DFT results

[HSE06] Ru2PtAl3 in P4/mmm, at 5 GPa: N(E) within ~0.2 eV of E_F = 0.195 states/eV per atom
[r2SCAN] SrAg4Sn in F-43m: lowest ω_opt(Γ) (< 0 if imaginary) = 44.29 cm^-1
[PBEsol] Zn₂PtMn in I4/mmm, tetragonal, at 3 GPa: magnetic moment = 0.89 μ_B/atom
[HSE06] Pb₅Zn₃Se₄Te₄ in Cm, monoclinic: computed electronic band gap = 1.19 eV
[HSE06] In4AlN3Sb2 in Cm: N(E) within ~0.2 eV of E_F = 0.118 states/eV per atom
[HSE06] Al₃Fe₄Mn in P4/mmm, tetragonal, +2% uniaxial strain along [001] (remark: doubtful: the cell isn't fully relaxed): N(E) within ~0.2 eV of E_F = 0.331 states/eV per atom, spin polarisation near the Fermi level = -42.68 %, maximum site-projected spin moment = 4.014 μ_B, E_strain = 86.09 meV per atom, uniaxial stress (+ tensile, − compressive) = 4.719 GPa
[rev-vdW-DF2] ordered InTe₀.₅Se₀.₅ in P3m1, trigonal: lowest ω_opt(Γ) (< 0 if imaginary) = 20.53 cm^-1
[SCAN] ordered Ba₀.₅Sr₀.₅TlI₃ in R3, rhombohedral: electron effective mass = 1.09 m0
[HSE06+D3] cinnabar (HgS) in P3221, +4.5% shear strain between [1-100] and [11-20]: computed direct band gap = 2.587 eV, harmonic mean of the directional hole effective masses = 0.968 m0, E_strain = 2.086 meV per atom, shearing stress = 0.464 GPa [experimental value: unstrained HgS (P3121): band gap = 2.1 eV (red form)]
[v2-sregTM] Pd₅YSe in P4/mmm, tetragonal, +3% uniaxial strain along [001], other dimensions held (remark: doubtful: the k-mesh, or the interpolation on it, may be too coarse): N(E) within ~0.2 eV of E_F = 0.508 states/eV per atom
[LDA] Ir2Ni2Ge3Si in Pm, +1.5% biaxial strain in the (010) plane: N(E) within ~0.2 eV of E_F = 0.334 states/eV per atom, half-trace of the in-plane stress tensor (compression negative) = 2.833 GPa
[rVV10] C₆H₁₈BGaO in P2₁/c, monoclinic: electron effective mass = 0.88 m0
[HSE06] α-cristobalite GeO2 in P41212: computed electronic band gap = 5.55 eV [experimental value: GeO2 (rutile, P42/mnm): band gap = 4.6 eV (single crystal, spectroscopic ellipsometry)]
[mBEEF] Ag8Ge in I4/mmm: computed electronic band gap = 0.00 eV
[HSE12s] MgGa2Te4 in I422: computed direct band gap = 0.196 eV
[mBEEF] Cu₇Ni₂ in P-31m, trigonal: N(E) within ~0.2 eV of E_F = 0.498 states/eV per atom
[PBEsol] Zn₂Ni₄IrCoC₂ in I4/mmm, tetragonal: N(E) within ~0.2 eV of E_F = 0.636 states/eV per atom, Voigt–Reuss–Hill shear modulus = 92.15 GPa, modulus of elasticity (Hill average) = 244.7 GPa, c11 = 328.1 GPa, c12 = 211.4 GPa, c13 = 135.9 GPa
[MACE-MPA-0 (machine-learned potential)] SnFe₂BaO₆ in P4/mmm, tetragonal: volume = 12.5 Å³/atom
[rVV10] AlSbSe₄ in C2/m, monoclinic: calculated density = 5.148 g/cc, nearest-neighbor distance averaged over all atoms = 2.633 angstrom, lattice parameter a = 11.95 angstrom, lattice parameter b = 3.818 angstrom, c = 6.622 angstrom, ∠(a, c) of the conventional cell = 97.07 deg
[MS1] FeHfAs in P-62m, hexagonal (remark: not the ground state): N(E) within ~0.2 eV of E_F = 0.361 states/eV per atom, spin polarisation near the Fermi level = 24.11 %, maximum site-projected spin moment = 1.472 μ_B
[PBEsol] UIrGa5 in P4/mmm: volume = 17.6 Å³/atom [experimental value: volume = 17.96 Å³/atom (diffraction)]
[PBEsol] AlIn₅P₅Sb in P3m1, trigonal: bulk modulus B_0 = 63 GPa
[rSCAN] Bi₂S₂Te in Immm, orthorhombic (remark: doubtful: it includes the strain energy of another functional's geometry): ΔE_f = -0.29 eV/atom
[PBEsol] CdFe3O4 in R-3m: maximum site-projected spin moment = 3.316 μ_B, N(E) within ~0.4 eV of E_F = 0.846 states/eV per atom
[PBEsol] YGdP₂ in R-3m, rhombohedral: N(E) within ~0.2 eV of E_F = 0.116 states/eV per atom, spin polarisation near the Fermi level = 16.80 %, maximum site-projected spin moment = 6.792 μ_B
[r²SCAN+D3(BJ)] C₁₈H₁₀Te₄ in P-1, triclinic, at 1.5 GPa: volume = 11.8 Å³/atom
[PBEsol] CuK₅P₂ in R-3m, rhombohedral (remark: without LO-TO splitting): highest phonon wavenumber at q = 0 (without LO–TO splitting) = 337 cm^-1
[BLYP] B2 VRu in Pm-3m, at 16 GPa: N(E) within ~0.2 eV of E_F = 1.739 states/eV per atom, average Fermi velocity = 3.009 10⁵ m/s
[r2SCAN] TlY₃ in Pm-3m, cubic, +1.5% biaxial strain in the (111) plane, other dimensions held: N(E) within ~0.2 eV of E_F = 1.557 states/eV per atom, average Fermi velocity = 2.210 10⁵ m/s, E_strain = 4.823 meV per atom, half-trace of the in-plane stress tensor (compression negative) = 1.623 GPa
[HSE06] LuLa₃Ba₃O₉ in R3, rhombohedral: computed electronic band gap = 4.51 eV
[PBEsol] CuH in P63mc, +1.2% biaxial strain in the (0001) plane: ε_zz (z normal to the (0001) plane) = -1.700 %
[r²SCAN+rVV10] C₄H₆N₄O₃Se₂ in P-1, triclinic, at 2 GPa: volume = 10.0 Å³/atom